With DFT-r2SCAN, we obtain for NbFe2B2 in I4/mmm a maximum local spin magnetic moment μ_spin within a sphere of 2.15 μB.
With DFT-r2SCAN, we obtain for Y2Sc in C2/m a maximum local spin magnetic moment μ_spin within a sphere of 0.30 μB.
With r²SCAN+U, we obtain for CrGeWO6 in P42nm a maximum local spin magnetic moment μ_spin within a sphere of 2.41 μB, an average spin splitting in the highest 1 eV of occupied states of 0.044 eV, a splitting between spin-up and spin-down bands averaged over the bottom 1 eV of empty states of 0.034 eV and a min E(other magnetic orders) − min E(altermagnetic orders) of 5.7 meV per magnetic atom.
With DFT-r2SCAN, we obtain for Gd4Ni6Al23 in C2/m, no. 12 a maximum local spin magnetic moment μ_spin within a sphere of 7.14 μB.
Calculations on monoclinic CuF2 in P21/c, no. 14 with DFT-r2SCAN yield a maximum local spin magnetic moment μ_spin within a sphere of 0.74 μB and a min E(other magnetic orders) − min E(altermagnetic orders) of -5.3 meV per magnetic atom. Experiment gives CuF2 (P21/c) an ordered moment of 0.75 μB (monoclinic distorted rutile, for Cu, neutron powder diffraction).
Calculations on CuMgF6 in R-3 with DFT-r2SCAN yield a maximum local spin magnetic moment μ_spin within a sphere of 0.60 μB.
Calculations on BaFe2AsP in I4mm, no. 107 with DFT-r2SCAN yield a maximum local spin magnetic moment μ_spin within a sphere of 2.75 μB and a min E(other magnetic orders) − min E(altermagnetic orders) of -198 meV per magnetic atom.
Calculations on Sr2EuRuO6 in P21/c, no. 14 with DFT-r2SCAN yield a maximum local spin magnetic moment μ_spin within a sphere of 5.91 μB, an average spin splitting in the highest 1 eV of occupied states of 0.014 eV, a splitting between spin-up and spin-down bands averaged over the bottom 1 eV of empty states of 0.007 eV and a min E(other magnetic orders) − min E(altermagnetic orders) of 3.0 meV per magnetic atom.
With DFT-r2SCAN, we obtain for CeFe4B4 in P42/n, no. 86 a maximum local spin magnetic moment μ_spin within a sphere of 1.50 μB.
Calculations on VMnCoGe in F-43m, no. 216 with DFT-r2SCAN yield a maximum local spin magnetic moment μ_spin within a sphere of 1.63 μB.
With DFT-r2SCAN, we obtain for YFeRuGe2 in I-4m2, no. 119 a maximum local spin magnetic moment μ_spin within a sphere of 2.79 μB.
With r²SCAN+U+rVV10, we obtain for CuF2·2H2O in C2/m, no. 12 a maximum local spin magnetic moment μ_spin within a sphere of 0.80 μB. Experiment gives it an ordered moment of 0.8 μB (for Cu, neutron diffraction).
Calculations on GdCuSn in P63mc, no. 186 with DFT-r2SCAN yield a maximum local spin magnetic moment μ_spin within a sphere of 7.11 μB and a min E(other magnetic orders) − min E(altermagnetic orders) of -17 meV per magnetic atom. Measurements on GdCuSn (P63mc) find an ordered moment of 6 μB (polycrystal, for Gd, 4 K, neutron powder diffraction).
Calculations on Cs3MnCl5 in I4/mcm with r²SCAN+U+rVV10 yield a maximum local spin magnetic moment μ_spin within a sphere of 4.30 μB.
With r²SCAN+rVV10, we obtain for CsTiAt3 in P63/mmc, no. 194 a maximum local spin magnetic moment μ_spin within a sphere of 1.61 μB and a min E(other magnetic orders) − min E(altermagnetic orders) of -228 meV per magnetic atom.
Calculations on Ti2CoNi in Amm2, no. 38 with DFT-r2SCAN yield a maximum local spin magnetic moment μ_spin within a sphere of 0.54 μB.
With DFT-r2SCAN, we obtain for UPd2Ga in Pnma, no. 62 a maximum local spin magnetic moment μ_spin within a sphere of 2.46 μB and a min E(other magnetic orders) − min E(altermagnetic orders) of -8.4 meV per magnetic atom.
Calculations on Na2Mn2S3 in C2/c with DFT-r2SCAN yield a maximum local spin magnetic moment μ_spin within a sphere of 4.07 μB and a min E(other magnetic orders) − min E(altermagnetic orders) of -14 meV per magnetic atom.
Calculations on LaMn5Si3 in Cmcm, no. 63 with DFT-r2SCAN yield a maximum local spin magnetic moment μ_spin within a sphere of 3.31 μB and a min E(other magnetic orders) − min E(altermagnetic orders) of -6.6 meV per magnetic atom.
Calculations on Ga2AlVO6 in C2/c, no. 15 with r²SCAN+U yield a maximum local spin magnetic moment μ_spin within a sphere of 1.49 μB.
Calculations on URh2Si2 in I4/mmm, no. 139 with DFT-r2SCAN yield a maximum local spin magnetic moment μ_spin within a sphere of 2.32 μB. Experiment gives it an ordered moment of 2 μB (ThCr2Si2 type, for U).
With r²SCAN+U, we obtain for KVCl2F2 in Cmmm, no. 65 a maximum local spin magnetic moment μ_spin within a sphere of 1.53 μB and a min E(other magnetic orders) − min E(altermagnetic orders) of -3.6 meV per magnetic atom.
With DFT-r2SCAN, we obtain for AgIrF6 in I-4m2 a maximum local spin magnetic moment μ_spin within a sphere of 0.86 μB.
With r²SCAN+U, we obtain for FeWO3F2 in Cmcm, no. 63 a maximum local spin magnetic moment μ_spin within a sphere of 3.40 μB and a min E(other magnetic orders) − min E(altermagnetic orders) of -1.7 meV per magnetic atom.